## KTaO3 (space group Pm-3m)
DFT (LDA) results
computed band gap E_g: 2.27 eV
lab value: band gap 3.5 eV (powder, diffuse reflectance)

## indium monosulfide (space group P63/mmc), 2D sheet, 2 layers
DFT-HSE06 results
computed band gap E_g: 2.30 eV
lab value: bulk InS (orthorhombic, Pnnm): band gap 1.9 eV

## TiSnO4 (space group Cmmm)
DFT-r2SCAN results
computed band gap E_g: 2.21 eV

## CdHgSe2 (space group P3m1), (11-20) surface, 8.7 Å film
PW91 results
computed band gap E_g: 1.37 eV